DFT results

Crystal & Symmetry & Method & Atomic volume [Å³ per atom] & observed \\
\hline
cubic barium metatitanate & - & DFT (PBE) & 13.0 & volume 13.61 Å³/atom (diffraction) \\
L10 NiFe & P4/mmm & DFT (PBEsol) & 10.8 & volume 11.49 Å³/atom (diffraction) \\
TiMoCu2 & Pmn21 & DFT (PBE) & 14.0 & - \\
CdHgSeTe & R3m, No. 160 & DFT (PBEsol) & 31.5 & - \\
ordered Cs$_{0.25}$K$_{0.75}$ & Fm$\bar{3}$m, No. 225 & SCAN & 84.5 & - \\
AlZr$_{2}$NbO$_{8}$ & I$\bar{4}$, No. 82 & SevenNet-l3i5 (machine-learned potential) & 11.1 & - \\
tetragonal tin(II) oxide & - & DFT (LDA) & 16.9 & volume 17.46 Å³/atom (diffraction) \\
HgZnS2 & R3m & DFT (PBE) & 23.7 & - \\
Cd3SSeTe & Cm & Stillinger-Weber (force field) & 28.6 & - \\
Ta$_{3}$Zr$_{2}$NbN$_{3}$ & Cm, No. 8 & DFT (r2SCAN) & 14.1 & - \\
TiCrC2 & R-3m & SevenNet-l3i5 (machine-learned potential) & 9.2 & - \\
HfSiC2 & R3m & DFT (PBE) & 13.3 & - \\
ordered Ga$_{0.5}$Al$_{0.5}$Sb & R3m, No. 160 & DFT (PBE) & 30.0 & - \\
Mg3H2Cl4 & I4/mmm & PET-OMat-S (machine-learned potential) & 22.4 & - \\
NiBiP & Pca2$_{1}$, No. 29 & DFT (PBEsol) & 17.8 & - \\
Li$_{4}$MgHg$_{2}$Ge & R3m, No. 160 & PET-MAD-S 1.6 (machine-learned potential) & 17.6 & - \\